When Cu2Se3 (R-3m) is calculated with rVV10, the average volume per atom is 18.8 Å³ per atom. When RhSrCl6 (R-3m) is calculated with DFT-PBEsol, the electronic density of states near the Fermi level (within about 0.2 eV) is 0.772 states/eV per atom, the electron spin polarization in an energy window around EF is -73.74 %, the elastic stiffness coefficient c11 is 7.25 GPa, the elastic stiffness coefficient c12 is 4.98 GPa, the elastic stiffness coefficient c13 is 18.93 GPa and the elastic stiffness coefficient c33 is 70.48 GPa. We ran DFT (LDA) on fluorite-type cobalt disilicide (Fm-3m) and found that its average volume per atom is 12.3 Å³ per atom. In the lab, it shows a volume of 12.87 Å³/atom (diffraction). We ran hybrid DFT (HSE06) on Nb2MnFeIr2Al2 (P-4m2) (+0.75% biaxial strain in the (001) plane) and found that its total magnetic moment per atom is 0.13 μB/atom. When Co4MoHf5 (P4/mmm) (+1.5% shear strain between [100] and [001]) is calculated with DFT (r2SCAN), the electronic density of states near the Fermi level (within about 0.2 eV) is 0.572 states/eV per atom, the electron spin polarization in an energy window around EF is 31.41 %, the largest local magnetic moment (spin contribution) is 1.411 μB, the strain energy Es is 0.865 meV per atom and the shearing stress (τ) is 1.116 GPa. When Al4GaAs2Sb3 (I-4m2) (-1.5% biaxial strain in the (001) plane) is calculated with DFT-PBEsol, the direction-averaged hole mass mh (harmonic mean) is 0.165 m_0, the strain energy Es is 3.469 meV per atom and the direction-averaged in-plane stress σip (positive for tension) is -1.396 GPa. We ran DFT-PBEsol on Cu2NiCo2 (C2/m) and found that its average volume per atom is 10.8 Å³ per atom. We ran DFT (LDA) on HfZr4C4O (I4/mmm) (remark: doubtful: it includes the strain energy of another functional's geometry) and found that its E_form is -1.41 eV/atom. When Pt7Co2 (Fmmm) is calculated with DFT (r2SCAN) (remark: doubtful: the result may have an error that comes from the set-up or the analysis), the wavenumber of the lowest-lying optical phonon at the Brillouin zone centre (negative if imaginary) is -166.4 1/cm. We ran rSCAN on Y2SrS3 (Immm) (remark: doubtful: it includes the strain energy of another functional's geometry) and found that its E_form is -2.29 eV/atom. We ran SCAN on Pd2HfCd (Fm-3m) and found that its average volume per atom is 17.0 Å³ per atom. When C6H9N5Pd (P-1) (at 2 GPa) is calculated with HSE06+D3(BJ) (remark: doubtful), the electron band mass is 4.25 m_0. We ran rev-vdW-DF2 on TaW3Se8 (P-6m2) and found that its electronic density of states near the Fermi level (within about 0.4 eV) is 0.227 states/eV per atom. When Ni4Fe3Si (I4/mmm) is calculated with DFT-PBEsol, the bulk modulus is 209 GPa. When Cr3Ge (Fm-3m) is calculated with vdW-DF-cx, the total magnetic moment per atom is 0.43 μB/atom. When KAgO2 (Pmmm) (-3% biaxial strain in the (001) plane) is calculated with SCAN, the average volume per atom is 14.9 Å³ per atom. When UIrGa5 (P4/mmm) is calculated with r2SCAN+SOC, the electronic density of states near the Fermi level (within about 0.2 eV) is 0.544 states/eV per atom. When elemental bromine (Br) (I-43m) is calculated with mBEEF, the direction-averaged hole mass mh (harmonic mean) is 2.346 m_0. When Fe7Ni (Pmmm) is calculated with PBEsol+SOC, the electronic density of states near the Fermi level (within about 0.2 eV) is 0.999 states/eV per atom, the largest local magnetic moment (spin contribution) is 2.666 μB and the highest atom-resolved orbital moment mL in absolute value is 0.066 μB. When CsCl-type caesium bromide (-1.6% biaxial strain in the (110) plane) is calculated with evGW0@r2SCAN, the computed Eg is 7.32 eV. Experimentally, unstrained CsBr (CsCl type, Pm-3m) has a band gap of 7.3 eV (mostly low-temperature values). We ran HISS on Ni8B3C (P422) and found that its average volume per atom is 8.3 Å³ per atom. When ZnSnO2 (Imma) is calculated with vdW-DF-cx, the computed Eg is 1.34 eV. We ran r2SCAN-L on CuCoIrW (F-43m) (at 2 GPa) and found that its total magnetic moment per atom is 0.28 μB/atom. When Sn2In4Ag2Au3Cu (Amm2) is calculated with hybrid DFT (HSE06) (remark: doubtful: the k-mesh, or the interpolation on it, may be too coarse), the electronic density of states near the Fermi level (within about 0.4 eV) is 0.361 states/eV per atom.